GaI5Rb4 [No. 79], (100)-oriented surface, thickness t = 22.5 Å
functional: DFT-r2SCAN
theoretical smallest direct gap: 3.518 eV

Cd3STe2 [No. 44]
functional: HISS+SOC
theoretical smallest direct gap: 1.523 eV

Br6Fr2Pd [No. 225], (111)-oriented surface, thickness t = 18.6 Å
functional: DFT-HSE06
theoretical smallest direct gap: 2.010 eV

Br6Cs2IrLi [No. 164]
functional: HISS
theoretical smallest direct gap: 3.985 eV

CsAgCl2 [P4/nmm], (100) surface, 5.0 Å film
functional: HSEsol
theoretical smallest direct gap: 4.193 eV

GeSSnTe [No. 6], ultrathin sheet, 1 monolayer
functional: HISS
theoretical smallest direct gap: 1.443 eV
hole mass (harmonic mean over directions): 0.151 m_e

BaSe4TiZn [No. 125], (101)-oriented surface, thickness t = 9.6 Å
functional: HSEsol+SOC
theoretical smallest direct gap: 2.423 eV

AgCuIn2Se4 [I-42m], (100) surface, 5.9 Å film
functional: HSEsol
theoretical smallest direct gap: 1.270 eV
expt.: AgCuIn2Se4 (alloy, I-42d): band gap 1.14 eV (film, optical absorption)